Calculations on PbZn3Se2Te2 (Amm2) with PBEsol yield a lowest optical phonon at the zone centre (negative if imaginary) of 30.66 cm⁻¹. Calculations on SrCa2Mg6N6 (strontium calcium magnesium nitride) (#162) with LDA (remark: doubtful: it includes the strain energy of another functional's geometry) yield a formation energy of -1.07 eV/atom. Calculations on NaCl2 (sodium chloride) (#139) with r2SCAN+D4 yield a static dielectric constant of 6.1. With BEEF-vdW, we obtain for ordered Cd0.5Hg0.5Se (#123) a volume of 24.9 Å³/atom. Calculations on ZrTe2S6 (#12) with HSE06+D3(BJ) yield a lowest optical phonon at the zone centre (negative if imaginary) of -91.63 cm⁻¹. With HSE06, we obtain for YInO3 (R3c) a highest zone-centre vibration of the computed cell of 603.3 cm⁻¹ and an energy of mixing from In2O3 and Y2O3 in the R-3c structure of 8.326 meV/atom. Calculations on KTlPdClBr3 (Pm) with MACE-MPA-0 (machine-learned potential) yield a formation energy of -1.11 eV/atom. Calculations on ordered Mg0.5Zn0.5O (#65) (ε_biax = +0.5% in the (001) plane) with HSE06+BSE yield a refractive index at 589 nm with excitons of 1.928. With r²SCAN, we obtain for TaAl3 (P4/mmm) (remark: doubtful) a density of states within about 0.2 eV of the Fermi level of 0.361 states/eV per atom. With HSE06, we obtain for LaAuAs (lanthanum gold arsenide) (#194) an elastic constant C33 of 113.2 GPa, an elastic constant C44 of 47.69 GPa, a Poisson's ratio (Hill average) of 0.279, a longitudinal speed of sound in a polycrystal of 4.001 km/s, a transverse speed of sound in a polycrystal of 2.216 km/s and an elastic Debye temperature of 255.6 K. With r2SCAN+D3(BJ), we obtain for ZnGaAlS4 (zinc gallium aluminum sulfide) (#82) a formation energy of -1.11 eV/atom. With PBEsol, we obtain for VWB4 (Immm) a formation energy of -0.48 eV/atom. With r²SCAN, we obtain for KGeO6I (#149) a static dielectric constant of 6.9. Calculations on Cs3Br2Cl (Cmcm) with r2SCAN+D4 yield an electron effective mass of 0.40 m_e. Calculations on Ba2ScAuO4 (barium scandium gold oxide) (#123) (keeping the Ba2ScAgO4 lattice) with r²SCAN yield a lowest optical phonon at the zone centre (negative if imaginary) of 70.69 cm⁻¹, a mean electronic relative permittivity of 4.495, a long-wavelength refractive index (mean over directions) of 2.120 and a birefringence (extraordinary less ordinary index) of 0.129. Calculations on Cu3N (copper nitride) (#221) (ε_biax = +2.4% in the (110) plane) with r²SCAN yield a volume of 13.9 Å³/atom. When unstrained Cu3N (Pm-3m) is measured, the volume is 13.87 Å³/atom (diffraction). With r2SCAN+D3(BJ)-ATM, we obtain for YAgO2 (yttrium silver oxide) (#12) a lowest optical phonon at the zone centre (negative if imaginary) of 88.59 cm⁻¹, a mean electronic relative permittivity of 4.616 and a long-wavelength refractive index (mean over directions) of 2.148. With PBEsol, we obtain for ZrTi3C4 (Pm-3m) a resistivity at 300 K of 17.9 μΩ cm. With r²SCAN, we obtain for ScAg2Si2 (scandium silver silicide) (#139) a formation energy of -0.26 eV/atom. Calculations on ordered Mg0.75Cd0.25S (#166) (keeping the Mg3ZnS4 lattice) with r²SCAN yield a theoretical smallest direct gap of 2.953 eV. Calculations on Hf2Mn3Ir (R-3m) with SevenNet-0 (machine-learned potential) (remark: not the ground state; doubtful: it relaxed to a cell whose proportions differ from the given one's by over 8%) yield a shear modulus (Hill average) of 40.04 GPa, a Young's modulus (Hill average) of 111.6 GPa, an elastic constant C11 of 238.6 GPa, an elastic constant C12 of 141.0 GPa, an elastic constant C13 of 141.0 GPa and an elastic constant C33 of 242.2 GPa. With GLLB-SC, we obtain for Sn2Pb2S2TeSe (#6) (uniaxial [100] strain of +2.4%, laterally clamped) a theoretical smallest direct gap of 1.537 eV. Calculations on Ti2SnS5Se (P3m1) with HSE06+D3(BJ) yield a theoretical band gap of 0.38 eV. Calculations on NiZn2Si (nickel zinc silicide) (#119) (keeping the NiCu2Si lattice) with vdW-DF-cx yield a magnetic moment of 0.00 μB/atom.